First-principles data

According to hybrid DFT (HSE06), Ti₂SSe₃ (space group P3m1) has a calculated bandgap of 0.00 eV. According to rev-vdW-DF2, HfSn₃O₈ (space group C222) has a calculated bandgap of 2.44 eV. At the PBE+D3(BJ) level, SnPtS4 (space group P3m1) (-0.8% uniaxial strain along [11-20]) shows a calculated bandgap of 0.70 eV. According to HSE03, Mg₂CdZn₃O₆ (space group R3) (+1.2% uniaxial strain along [0001]) has a calculated bandgap of 2.68 eV. At the DFT (r2SCAN) level, SnSi₇ (space group Amm2) (-1% biaxial strain in the (001) plane) shows a calculated bandgap of 0.25 eV. At the HSE06@PBE level, Mg₃ZnCd₂S₃Se₃ (space group Cm) (+1.5% uniaxial strain along [010]) shows a calculated bandgap of 2.59 eV. At the HSEsol level, Sc₃InN₄ (space group Cmmm) (-2% uniaxial strain along [001]) shows a calculated bandgap of 1.73 eV. According to HSE06@PBE, MgZn₇S₈ (space group P3m1) (+3% biaxial strain in the (0001) plane, other dimensions held) has a calculated bandgap of 2.99 eV. According to DFT (PBEsol), WSiC₂ (space group P3m1) (P3m1 order with 12% unlike pairs) has a calculated bandgap of 0.00 eV. At the DFT (r2SCAN) level, gold diantimonide (AuSb₂) (space group Pa3̄) shows a calculated bandgap of 0.00 eV. Experimentally, it has a band gap of 0 eV (a metal, no gap). According to DFT (PBEsol), Na2Ge2Se5 (space group Cmcm) (-1.6% uniaxial strain along [010]) has a calculated bandgap of 1.52 eV. At the hybrid DFT (HSE06) level, Sc₃Y₃AlN₇ (space group Cm) shows a calculated bandgap of 1.26 eV. According to GW (G₀W₀@PBE), theta-aluminium oxide has a calculated bandgap of 7.21 eV. Experiment gives it a band gap of 7.4 eV (θ). According to DFT (PBE), Hf3TiO8 (space group I-42m) (on the lattice of Hf3ZrO8) has a calculated bandgap of 3.36 eV. At the hybrid DFT (HSE06) level, BeLa₂Sb₂Te (space group P6̄m2) shows a calculated bandgap of 1.23 eV. At the WC level, zinc-blende cadmium(II) sulfide (+1.5% biaxial strain in the (111) plane, other dimensions held) shows a calculated bandgap of 0.87 eV. In experiments on unstrained CdS (zincblende, F-43m), the band gap is 2.4 eV (300 K, direct). At the HSE06@PBE level, a sheet of WO2 shows a calculated bandgap of 2.16 eV. According to MS2, PbCdTe₂ (space group Cm) has a calculated bandgap of 0.00 eV. According to DFT (PBEsol), ScZnAlO₄ (space group R3m) (-1% biaxial strain in the (0001) plane) has a calculated bandgap of 3.19 eV. At the HSE06@PBE level, MoSeTe (space group P3̄m1) shows a calculated bandgap of 0.77 eV. According to DFT (PBEsol), Ba₂BiTaS₆ (space group Fm3̄m) has a calculated bandgap of 0.95 eV. According to HSE06@PBE, InGaAl2N4 (space group P-42m) (+1.6% uniaxial strain along [001], other dimensions held) has a calculated bandgap of 2.99 eV. According to LDA (VWN), disilver selenide (Ag₂Se) (space group I4/mmm) (-0.5% biaxial strain in the (001) plane) has a calculated bandgap of 0.00 eV. In the lab, unstrained Ag2Se (P212121) shows a band gap of 0.2 eV (polycrystal). According to GW (G₀W₀@PBE), GeSi₂ (space group C2/m) (+3% uniaxial strain along [100]) has a calculated bandgap of 0.74 eV.